First-principles data

Task: estimate the PBE result for rhombohedral Ge2N4Sn (R3m).
Answer: conduction-band effective mass 0.12 mₑ

Q: What does PBE give for rhombohedral Pb3S2Se2Sr (R-3m)?
A: The orientationally averaged effective hole mass (harmonic average) is 0.217 mₑ.

Q: What does PBE+D3(BJ) give for monoclinic tantalum vanadium selenide TaVSe5 (Pm)?
A: The minimum first-shell distance around Ta is 2.416 Å and the distance from Ta to its farthest first-shell neighbor is 2.595 Å.

Task: estimate the PBE+D3(BJ) result for trigonal SSe3W2 (P-3m1) (at 1.5 GPa).
Answer: volume strain εV -2.556 %

Q: What does PBEsol give for trigonal Pb2SSe (P3m1)?
A: The mean atomic volume is 27.5 Å^3/atom.

Task: estimate the WC result for ZrTiSi4 (C2/m) (remark: doubtful: it includes the strain energy of another functional's geometry).
Answer: formation energy per atom -0.66 eV/atom

Q: What does LDA give for orthorhombic AlB3N4 (Pmm2) (at 2 GPa)?
A: The mean atomic volume is 9.2 Å^3/atom.

Task: estimate the SevenNet-l3i5+D3(BJ) (machine-learned potential) result for tetragonal sodium lanthanum zirconium oxide NaLaZr2O6 (I-42m).
Answer: lowest ω_opt(Γ) (< 0 if imaginary) -129.6 1/cm

Task: estimate the PBEsol result for alpha-FeLiO4P (-2% biaxial strain in the (001) plane) (remark: not the ground state).
Answer: mean atomic volume 9.9 Å^3/atom
When unstrained FeLiO4P (Pnma) is measured, the volume is 10.41 Å³/atom (293 K, diffraction).

Task: estimate the WC result for monoclinic CoGePt3Si3 (Pm).
Answer: density of electronic states g(E) within roughly 0.2 eV on either side of the Fermi level 0.281 states/eV per atom

Task: estimate the LAK result for a sheet of GeSe4Sn.
Answer: ionization potential 6.05 eV

Task: estimate the r2SCAN result for hexagonal Rb-Au-Tl compound RbAu4Tl6 (P-6m2).
Answer: density 11.88 g/cm3, mean NN distance 3.013 Å, unit-cell parameter a 8.379 Å, c-axis lattice parameter 4.829 Å and average first-shell bond length around the Tl site 3.207 Å

Q: What does PBEsol give for tetragonal AsMn2Na2Sb (P4mm) (+2.4% uniaxial strain along [110])?
A: The mean atomic volume is 21.2 Å^3/atom.

Task: estimate the PBEsol+D3(BJ) result for cubic AsBiN2Sr6 (Fm-3m).
Answer: mean atomic volume 25.7 Å^3/atom

Q: What does SCAN give for HfNbCN (R3m)?
A: The density of electronic states g(E) within roughly 0.2 eV on either side of the Fermi level is 0.325 states/eV per atom and the mean Fermi speed is 6.781 10⁵ m/s.

Task: estimate the MACE-MPA-0 (machine-learned potential) result for hexagonal titanium germanide Ti5Ge3 (P63/mcm) (-2% biaxial strain in the (11-20) plane).
Answer: ΔE vs. the undeformed cell 9.400 meV atom⁻¹ and mean biaxial stress (tension positive) -4.804 GPa

Task: estimate the LDA result for trigonal Fe-Co compound FeCo3 (P-3m1) (P-3m1 order with 25% unlike pairs).
Answer: theoretical energy gap 0.00 eV

Task: estimate the LDA result for cubic Pt-Hg compound Pt3Hg (Pm-3m) (-0.8% biaxial strain in the (111) plane).
Answer: density of electronic states g(E) within roughly 0.2 eV on either side of the Fermi level 0.926 states/eV per atom, mean Fermi speed 4.086 10⁵ m/s, ΔE vs. the undeformed cell 1.544 meV atom⁻¹ and mean biaxial stress (tension positive) -2.421 GPa

Task: estimate the PBE result for rhombohedral indium silver oxide InAg3O2 (R-3m).
Answer: formation energy per atom -0.20 eV/atom

Task: estimate the SevenNet-0 (machine-learned potential) result for Ruddlesden–Popper O7Ru2Sr3 (I4/mmm).
Answer: mean atomic volume 13.6 Å^3/atom
When it is measured, the volume is 12.96 Å³/atom (diffraction).

Task: estimate the PBEsol result for monoclinic iron selenide Fe3Se4 (C2/m) (no spin).
Answer: mean atomic volume 15.0 Å^3/atom
As measured, Fe3Se4 (C2/m) has a volume of 17.70 Å³/atom (diffraction).

Q: What does PBEsol give for rhombohedral yttrium scandium indium nitride YSc2InN4 (R3m)?
A: The theoretical Eg (direct) is 1.513 eV.

Q: What does PBE give for orthorhombic Mg-Sc-V compound Mg2ScV (Pmmm) (no spin)?
A: The theoretical energy gap is 0.00 eV.

Q: What does PBE+D3 give for trigonal GaIn3S2Te2 (P3m1) (+1.5% biaxial strain in the (0001) plane, other dimensions held)?
A: The theoretical energy gap is 0.44 eV.